Simulation summary

MnFeAl2 (I-4m2) / GGA-PBEsol / volume 12.7 Å³/atom
europium hydride bromide (P4/nmm, tetragonal), Se substituting for Br, 1 in 8 / r²SCAN / net spin moment of the cell 55 μB / largest spin moment on one atom 6.771 μB
SrAuCuGe2 (I-4m2, tetragonal) / PET-OMat-S (machine-learned potential) / bulk modulus 65 GPa
AgCu2 (Cm), neutral Ag vacancy (site 1 of 3), 36-atom cell, Cu-rich / LDA (remark: doubtful: it includes the strain energy of another functional's geometry) / formation energy 1.86 eV
ZrCu2Ga (Fm-3m, cubic) / GGA-PBEsol / bulk modulus 144 GPa
vanadium dioxide (I41/amd, tetragonal) / r²SCAN / volume 10.8 Å³/atom [expt.: VO2 (P21/c): volume 9.79 Å³/atom (diffraction)]
Rb2Al2Se3S (Pm, monoclinic) / r²SCAN / volume 34.4 Å³/atom
(110) K2LiInAs2 surface (Cmce, orthorhombic), 9.9 Å film / GGA-PBEsol / ionization potential 3.60 eV
Ag2CuAlSe4 (I-4, tetragonal), neutral missing Ag atom (site 1 of 2), 32-atom cell / r²SCAN / mean outward shift of the defect site's first shell of neighbours -0.135 Å / largest shift of a host atom 0.140 Å
(100) KHI2 surface (I4/mcm, tetragonal), 3.9 Å film / LDA / electron affinity 1.81 eV
Ga2AlAs3 (Cc, monoclinic) / r²SCAN+D3(BJ)-ATM / calculated widest gap near the Fermi level 1.458 eV / calculated gap between filled and empty levels 1.458 eV
(110) Cs2In2As2O surface (C2/m, monoclinic), 12.1 Å film / LDA / electron affinity 2.73 eV